Computed values

Compound	Space group	System	Theory	Computed band gap [eV]	experiment
sodium lithium niobium nitride NaLi3Nb4N8	R-3m	-	HSE06@PBE	2.0	-
W3MoTe3Se5	Pm	-	DFT-PBE	0.0	-
B-type scandium(III) oxide (100)	C2/m	10.8-Å-thick slab	DFT-PBE	3.4	bulk Sc2O3 (bixbyite, Ia-3): band gap 6.3 eV
silver aluminium oxide (AgAlO2)	Pna21	(010) face, 6.9-Å-thick slab	HSE06@PBE	2.4	bulk AgAlO2 (Pna21): band gap 2.83 eV
zirconium platinum silicide ZrPtSi2	Pmc21	-	DFT (r2SCAN)	0.0	-
zinc diphosphide (ZnP2)	P41212	(001) face, 13.8-Å-thick slab	HSE06@PBE	2.2	bulk ZnP2 (P41212): band gap 2.21 eV (optical spectra)
GeSb2Se2Te2	R3m	sheet, 2 layers	hybrid DFT (HSE06)	0.3	-
vacancy-ordered double perovskite Rb2PtCl6	Fm-3m	-	hybrid DFT (HSE06)	3.3	-
monoclinic dilithium sulfate (001)	-	8.0-Å-thick slab	HSE06@PBE	7.4	-
scandium ruthenium carbide Sc3RuC4	Immm	(100) face, 4.9-Å-thick slab	DFT (LDA)	0.0	-
orthorhombic silicon monophosphide	-	-	HSE06@PBE	1.6	band gap 1.71 eV
Mn2Al5 intermetallic	P4/mbm	(100) face, 13.2-Å-thick slab	DFT-PBE	0.0	-
Fe3Sn intermetallic	Fm-3m	(110) face, 4.2-Å-thick slab	DFT (LDA)	0.0	-
Nb2V2CN3	Imm2	-	DFT-PBEsol	0.0	-
Al6AsP2Sb3	Cm	-	DFT-PBE	0.4	-
indium aluminum nitride InAlN2	I-42d	(110) face, 8.3-Å-thick slab	hybrid DFT (HSE06)	2.0	Al0.5In0.5N (alloy, wurtzite, P63mc): optical gap 2.56 eV (film, sputtered on sapphire, degenerate n-type 10^20-10^21 cm-3, Burstein-Moss shifted)
InAlSeTe	P3m1	-	PBE0@PBE	1.7	-
aluminum tantalum niobium oxide Al2TaNbO8	Cm	-	HSE06@PBE	5.0	-
alpha-PbF2	Pnma	(010) surface, 7.7 Å film	PBE0@PBE	6.4	bulk PbF2 (Fm-3m): band gap 5.84 eV (298 K, reflectance)
copper titanium sulfide Cu4TiS4	I-42m	(001) face, 10.5-Å-thick slab	WC	0.9	-
beta-mercury(II) sulfide	F-43m	-	HSE03	0.2	HgS (F-43m): optical gap 0.54 eV (film, absorption edge from transmission and reflection)
yttrium tantalum bromide YTaBr8	P2	-	HSE06@PBE	2.7	-
rock-salt PbTe	Fm-3m	-	rev-vdW-DF2	0.8	band gap 0.32 eV (rock salt, 300 K, earlier experiment)
β-disodium disulfide	P63/mmc	-	hybrid DFT (HSE06)	2.4	-
Ge5SSe2Te2 (010)	Cm	8.0-Å-thick slab	hybrid DFT (HSE06)	0.9	-
wurtzite cadmium(II) selenide (10-10)	P63mc	11.2-Å-thick slab	HSE06@PBE	1.9	bulk CdSe (P63mc): band gap 1.8 eV (0 K)
Pb2STe	C2/m	(010) surface, 4.4 Å film	DFT-PBE	1.5	-
wurtzite InP	P63mc	(11-20) surface, 10.4 Å film	HSE06@PBE	1.9	InP (P63mc): band gap 1.42 eV (nanostructure, 300 K, photoluminescence)
Ni2SbAs (11-20)	P-6m2	9.4-Å-thick slab	DFT (LDA)	0.0	-
hexagonal tungsten mononitride (11-20)	P-6m2	14.3-Å-thick slab	DFT-PBE	0.0	-
Ga3AlP3As (11-20)	R3m	5.8-Å-thick slab	DFT-PBEsol	0.3	-
aluminium nitride (AlN)	-	2D sheet	DFT (r2SCAN)	3.5	-